As measured, unstrained RuSi0.5Ge0.5 (alloy, P213) has a band gap of 0.2 eV (electrical transport). Within PBEsol, Ru2GeSi (P21, monoclinic) (+1.5% [100] uniaxial strain) (remark: doubtful: the gap is so narrow that the bands may be crossed or inverted) is found to have a computed bandgap energy of 0.11 eV.
ZrTiMoN3 (P3m1) was studied in PBEsol, where its computed bandgap energy equals 0.00 eV.